Calculations on KLiPbCl4 in P21/m with r2SCAN+rVV10 yield an electron effective mass m* of 1.50 m_e. Calculations on Ba<sub>2</sub>CuPtO<sub>6</sub> in P-3m1 with hybrid DFT (HSE06) yield a max abs(m) in Cu atomic spheres of 1.00 μB, a max abs(m) in Pt atomic spheres of 0.40 μB and a max abs(m) in O atomic spheres of 0.23 μB. Calculations on K<sub>3</sub>Al<sub>2</sub>H<sub>9</sub> in P6<sub>3</sub>/mmc with DFT (r2SCAN) yield a basal-plane hole effective mass of 1.4 m_e and a c-axis hole mass m<sub>h</sub>,c of 1.4 m_e. Calculations on C<sub>22</sub>H<sub>29</sub>BO<sub>4</sub> in P1 with r2SCAN+rVV10 yield a ⟨q<sub>Bader</sub>⟩(C) of 0.08 e, a ⟨q<sub>Bader</sub>⟩(H) of 0.03 e, a ⟨q<sub>Bader</sub>⟩(B) of 2.26 e and a ⟨q<sub>Bader</sub>⟩(O) of -1.27 e. With DFT (r2SCAN), we obtain for lanthanum nickel borocarbide (LaNi<sub>2</sub>B<sub>2</sub>C) in I4/mmm (remark: metallic, and in good metals electrons carry most of the heat) an electronic thermal conductivity from the Wiedemann–Franz law at room temperature of 43 W/m·K, a Pugh's ratio B/G of 2.50, a longitudinal elastic wave velocity (v<sub>l</sub>) of 6.22 km s⁻¹, a S-wave velocity V<sub>S</sub> of 3.18 km s⁻¹, a Debye-averaged speed of sound of 3.56 km s⁻¹, a Debye temperature of 468 K and a minimum lattice thermal conductivity of 1.4 W/m·K. Experiment gives it a Debye temperature of 495 K (calorimetric, specific heat). With r2SCAN+U+rVV10, we obtain for NaTlMnBr4 in P21/m an unsigned on-site spin magnetic moment (Mn, w/ SOC) of 4.39 μB. With DFT (r2SCAN), we obtain for Y4CNS2 in P2/m a DOS(E<sub>F</sub>) of 0.21 per eV per atom. Calculations on Cd4Te3S in Pmm2 with r2SCAN+rVV10 yield an electron effective mass m* of 0.11 m_e.